Computed values

We ran G₀W₀@r2SCAN on orthorhombic tellurium trioxide (#63) (start: r²SCAN) and found that its smallest direct quasiparticle gap from G0W0 on top of r2SCAN is 3.23 eV and its energy difference between the lowest direct and fundamental quasiparticle gaps (G₀W₀, r²SCAN starting point) is 0.00 eV.
We ran G₀W₀@r2SCAN on tetragonal SrY2Ga2O7 (#139) (start: r²SCAN) and found that its smallest direct quasiparticle gap from G0W0 on top of r2SCAN is 3.89 eV and its energy difference between the lowest direct and fundamental quasiparticle gaps (G₀W₀, r²SCAN starting point) is 0.17 eV.
We ran G₀W₀@r2SCAN on rhombohedral TlLaTe2 (#166) (start: r²SCAN) and found that its smallest direct quasiparticle gap from G0W0 on top of r2SCAN is 2.36 eV and its energy difference between the lowest direct and fundamental quasiparticle gaps (G₀W₀, r²SCAN starting point) is 0.81 eV.
We ran G₀W₀@r2SCAN on monoclinic CsGaSe2 (#15) (start: r²SCAN) and found that its smallest direct quasiparticle gap from G0W0 on top of r2SCAN is 4.32 eV and its energy difference between the lowest direct and fundamental quasiparticle gaps (G₀W₀, r²SCAN starting point) is 0.02 eV.
When LiAs3O8 (C2/c) (start: r²SCAN) is calculated with G₀W₀@r2SCAN, the smallest direct quasiparticle gap from G0W0 on top of r2SCAN is 3.92 eV and the energy difference between the lowest direct and fundamental quasiparticle gaps (G₀W₀, r²SCAN starting point) is 0.00 eV.
When rhombohedral lithium cyanate (#160) is calculated with G₀W₀@r2SCAN, the smallest direct quasiparticle gap from G0W0 on top of r2SCAN is 8.54 eV and the energy difference between the lowest direct and fundamental quasiparticle gaps (G₀W₀, r²SCAN starting point) is 0.18 eV.
We ran G₀W₀@r2SCAN on cubic GeSi8 (#216) (start: r²SCAN) and found that its smallest direct quasiparticle gap from G0W0 on top of r2SCAN is 1.39 eV and its energy difference between the lowest direct and fundamental quasiparticle gaps (G₀W₀, r²SCAN starting point) is 0.10 eV.
We ran G₀W₀@r2SCAN on monoclinic KSc3In2Se6 (#12) (start: r²SCAN) and found that its smallest direct quasiparticle gap from G0W0 on top of r2SCAN is 1.79 eV and its energy difference between the lowest direct and fundamental quasiparticle gaps (G₀W₀, r²SCAN starting point) is 0.29 eV.
When monoclinic Hf2N2Po (#15) (start: r²SCAN) is calculated with G₀W₀@r2SCAN, the smallest direct quasiparticle gap from G0W0 on top of r2SCAN is 1.87 eV and the energy difference between the lowest direct and fundamental quasiparticle gaps (G₀W₀, r²SCAN starting point) is 0.09 eV.
We ran G₀W₀@r2SCAN on tetragonal Ba5BeB2N6 (#139) (start: r²SCAN) and found that its smallest direct quasiparticle gap from G0W0 on top of r2SCAN is 3.25 eV and its energy difference between the lowest direct and fundamental quasiparticle gaps (G₀W₀, r²SCAN starting point) is 0.69 eV.
We ran G₀W₀@r2SCAN on soda niter (sodium nitrate) (start: r²SCAN) and found that its smallest direct quasiparticle gap from G0W0 on top of r2SCAN is 8.01 eV and its energy difference between the lowest direct and fundamental quasiparticle gaps (G₀W₀, r²SCAN starting point) is 0.31 eV.
We ran G₀W₀@r2SCAN on tetragonal Mg2GeSiP4 (#82) (start: r²SCAN) and found that its smallest direct quasiparticle gap from G0W0 on top of r2SCAN is 2.31 eV and its energy difference between the lowest direct and fundamental quasiparticle gaps (G₀W₀, r²SCAN starting point) is 0.00 eV.
When monoclinic potassium dihydrogen vanadate (#4) is calculated with G₀W₀@r2SCAN, the smallest direct quasiparticle gap from G0W0 on top of r2SCAN is 6.71 eV and the energy difference between the lowest direct and fundamental quasiparticle gaps (G₀W₀, r²SCAN starting point) is 0.09 eV.
When ullmannite-type IrSbS (start: r²SCAN) is calculated with G₀W₀@r2SCAN, the smallest direct quasiparticle gap from G0W0 on top of r2SCAN is 2.19 eV and the energy difference between the lowest direct and fundamental quasiparticle gaps (G₀W₀, r²SCAN starting point) is 0.17 eV.
We ran G₀W₀@r2SCAN on tetragonal LiAsN2 (#122) (start: r²SCAN) and found that its smallest direct quasiparticle gap from G0W0 on top of r2SCAN is 5.52 eV and its energy difference between the lowest direct and fundamental quasiparticle gaps (G₀W₀, r²SCAN starting point) is 0.00 eV.
We ran G₀W₀@r2SCAN on rhombohedral MgPdO3 (#148) and found that its smallest direct quasiparticle gap from G0W0 on top of r2SCAN is 3.32 eV and its energy difference between the lowest direct and fundamental quasiparticle gaps (G₀W₀, r²SCAN starting point) is 0.08 eV.
When tetragonal Sr2ZrTiN4 (#99) (start: r²SCAN) is calculated with G₀W₀@r2SCAN, the smallest direct quasiparticle gap from G0W0 on top of r2SCAN is 2.20 eV and the energy difference between the lowest direct and fundamental quasiparticle gaps (G₀W₀, r²SCAN starting point) is 0.02 eV.
When Tl4TiS4 (P21/c) (start: r²SCAN) is calculated with G₀W₀@r2SCAN, the smallest direct quasiparticle gap from G0W0 on top of r2SCAN is 3.37 eV and the energy difference between the lowest direct and fundamental quasiparticle gaps (G₀W₀, r²SCAN starting point) is 0.03 eV.
When tetragonal ordered In0.5Ga0.5N (#115) (start: r²SCAN) is calculated with G₀W₀@r2SCAN, the smallest direct quasiparticle gap from G0W0 on top of r2SCAN is 1.10 eV and the energy difference between the lowest direct and fundamental quasiparticle gaps (G₀W₀, r²SCAN starting point) is 0.00 eV. As measured, In0.5Ga0.5N (alloy, wurtzite, P63mc) has a band gap of 1.75 eV (film, 295 K, optical absorption).
We ran G₀W₀@r2SCAN on monoclinic RuOsP4 (#10) (start: r²SCAN) and found that its smallest direct quasiparticle gap from G0W0 on top of r2SCAN is 1.47 eV and its energy difference between the lowest direct and fundamental quasiparticle gaps (G₀W₀, r²SCAN starting point) is 0.40 eV.
When monoclinic K4Be3O5 (#15) is calculated with G₀W₀@r2SCAN, the smallest direct quasiparticle gap from G0W0 on top of r2SCAN is 6.26 eV and the energy difference between the lowest direct and fundamental quasiparticle gaps (G₀W₀, r²SCAN starting point) is 0.04 eV.
When orthorhombic BeSi2CN2 (#36) (start: r²SCAN) is calculated with G₀W₀@r2SCAN, the smallest direct quasiparticle gap from G0W0 on top of r2SCAN is 4.59 eV and the energy difference between the lowest direct and fundamental quasiparticle gaps (G₀W₀, r²SCAN starting point) is 0.00 eV.
When ZrCl2 (P63/mmc) (start: r²SCAN) is calculated with G₀W₀@r2SCAN, the smallest direct quasiparticle gap from G0W0 on top of r2SCAN is 2.17 eV and the energy difference between the lowest direct and fundamental quasiparticle gaps (G₀W₀, r²SCAN starting point) is 0.71 eV.
We ran G₀W₀@r2SCAN on BaCaBe4N4 (P4/nbm) (start: r²SCAN) and found that its smallest direct quasiparticle gap from G0W0 on top of r2SCAN is 3.21 eV and its energy difference between the lowest direct and fundamental quasiparticle gaps (G₀W₀, r²SCAN starting point) is 0.00 eV.
We ran G₀W₀@r2SCAN on monoclinic AsPS3 (#14) (start: r²SCAN) and found that its smallest direct quasiparticle gap from G0W0 on top of r2SCAN is 3.08 eV and its energy difference between the lowest direct and fundamental quasiparticle gaps (G₀W₀, r²SCAN starting point) is 0.05 eV.
We ran G₀W₀@r2SCAN on orthorhombic tetraphosphorus hexaoxide (#63) and found that its smallest direct quasiparticle gap from G0W0 on top of r2SCAN is 7.37 eV and its energy difference between the lowest direct and fundamental quasiparticle gaps (G₀W₀, r²SCAN starting point) is 0.00 eV.
When orthorhombic barium hydroxide iodide (#62) (start: r²SCAN) is calculated with G₀W₀@r2SCAN, the smallest direct quasiparticle gap from G0W0 on top of r2SCAN is 6.44 eV and the energy difference between the lowest direct and fundamental quasiparticle gaps (G₀W₀, r²SCAN starting point) is 0.00 eV.
We ran G₀W₀@r2SCAN on rhombohedral scandium(III) telluride (#148) and found that its smallest direct quasiparticle gap from G0W0 on top of r2SCAN is 1.47 eV and its energy difference between the lowest direct and fundamental quasiparticle gaps (G₀W₀, r²SCAN starting point) is 0.11 eV.
We ran G₀W₀@r2SCAN on NaLi3Cd2In4S10 (P21) (start: r²SCAN) and found that its smallest direct quasiparticle gap from G0W0 on top of r2SCAN is 3.52 eV and its energy difference between the lowest direct and fundamental quasiparticle gaps (G₀W₀, r²SCAN starting point) is 0.00 eV.
When rhombohedral HgMo2Te4 (#166) (start: r²SCAN) is calculated with G₀W₀@r2SCAN, the smallest direct quasiparticle gap from G0W0 on top of r2SCAN is 1.53 eV and the energy difference between the lowest direct and fundamental quasiparticle gaps (G₀W₀, r²SCAN starting point) is 0.55 eV.
We ran G₀W₀@r2SCAN on Tl2TiO3 (Pnma) (start: r²SCAN) and found that its smallest direct quasiparticle gap from G0W0 on top of r2SCAN is 3.10 eV and its energy difference between the lowest direct and fundamental quasiparticle gaps (G₀W₀, r²SCAN starting point) is 0.00 eV.
We ran G₀W₀@r2SCAN on tetragonal NaAgF4 (#140) (start: r²SCAN) and found that its smallest direct quasiparticle gap from G0W0 on top of r2SCAN is 5.14 eV and its energy difference between the lowest direct and fundamental quasiparticle gaps (G₀W₀, r²SCAN starting point) is 0.07 eV.